DFT results

Y2Hg2In (P4/mbm), -4.5% biaxial strain in the (100) plane, other dimensions held; PBEsol; calculated band-gap energy: 0.0 eV
ZnSnAs2 (Pmm2); HSE06; calculated band-gap energy: 0.5 eV; vs measured: ZnSnAs2 (I-42d): band gap 0.65 eV
rutile NiF2 (P42/mnm); HSE06 (remark: not the ground state); calculated band-gap energy: 5.5 eV; vs measured: band gap 9.0 eV
MnC18N5H16O4 (P-1); RS-DDH; calculated band-gap energy: 3.8 eV
D022 VPt3 (I4/mmm), no spin; PBEsol; calculated band-gap energy: 0.0 eV
KAsN2 (Fd-3m); PBEsol (remark: doubtful: two programs disagree under PBEsol); calculated band-gap energy: 0.3 eV
BiSb3S2Se2Te2 (Pm), -1.2% uniaxial strain along [100]; HSE06+D3; calculated band-gap energy: 0.6 eV
MgY2Ag (Amm2); r2SCAN; calculated band-gap energy: 0.0 eV